Calculated properties

Task: estimate the HSE06 result for TiO (space group P-62m) ((10-10) plane strained biaxially by -2.4%).
Answer: theoretical electronic band gap 0.00 eV

Task: estimate the HSE06@PBE result for scheelite ZrGeO4 (at 10 GPa).
Answer: theoretical electronic band gap 6.21 eV

Q: What does rev-vdW-DF2 give for Ba2ZnTeO6 (space group Fm-3m)?
A: The theoretical electronic band gap is 0.72 eV.
Experiment gives Ba2ZnTeO6 (12-layer polytype, R-3m) a band gap of 3.52 eV (powder, UV-visible absorption).

Task: estimate the HSE06 result for NiSe6IBr (space group P1).
Answer: theoretical electronic band gap 1.69 eV

Q: What does HSE06 give for RbTlInNbTe4 (space group I222)?
A: The theoretical electronic band gap is 1.60 eV.

Q: What does MS-B86bl give for BeSiSb2 (space group I-42d)?
A: The theoretical electronic band gap is 0.66 eV.

Q: What does PBEsol give for NiRh2 (space group Immm) (in the unit cell of IrRh2)?
A: The theoretical electronic band gap is 0.00 eV.

Task: estimate the HISS result for Pb2Nb2O7 (space group Cmc2_1).
Answer: theoretical electronic band gap 4.30 eV

Task: estimate the PBEsol result for TaPtCu (space group P-6m2).
Answer: theoretical electronic band gap 0.00 eV

Q: What does MVS give for ordered Sc0.5In0.5N (space group R-3m) (at 5 GPa)?
A: The theoretical electronic band gap is 2.40 eV.

Q: What does HSE06 give for Au2Al2Se3Te (space group C2) (at 6 GPa)?
A: The theoretical electronic band gap is 1.85 eV.

Task: estimate the HISS result for TaTi2Mo5 (space group I4/mmm).
Answer: theoretical electronic band gap 0.00 eV